Calculated properties

- cubic PbHfO3 [Pm-3m]: WC calculated minimum direct energy gap 2.333 eV; vs expt.: PbHfO3 (perovskite, Pbam): band gap = 3.4 eV (optical measurement)
- 2H-SiC [P63mc], started as wurtzite: rev-vdW-DF2 volume 10.5 Å³/atom; vs expt.: volume = 10.34 Å³/atom (diffraction)
- InGa2PAs2 [P3m1]: DFT-PBEsol unit-cell parameter a 4.046 Å, unit cell dimension c 9.981 Å, density 5.106 g cm⁻³, average distance from each atom to its closest neighbor 2.439 Å
- TiZrCl8 [P2]: PBE+D3(BJ) bulk modulus B_0 12 GPa
- ReO3-type WO3, -1% biaxial strain in the (001) plane: DFT-PBE lowest optical phonon frequency at Γ (imaginary shown as negative) -304.2 cm^-1
- CoPtNi [P3m1], +0.75% uniaxial strain along [11-20]: DFT-PBEsol net magnetization 0.89 μB/atom
- Ni5PtFe2Mn2 [P4mm], +1% uniaxial strain along [001], other dimensions held: r2SCAN+rVV10 calculated energy gap 0.00 eV
- Ni2SeTe, two-dimensional structure, +1.2% uniaxial strain along a shortest lattice vector: DFT-PBE average DOS within approximately ±0.2 eV of the Fermi level 0.968 states/eV per atom, energy relative to the unstrained structure 0.539 meV per atom, 2D uniaxial stress σ (positive in tension) 0.466 N/m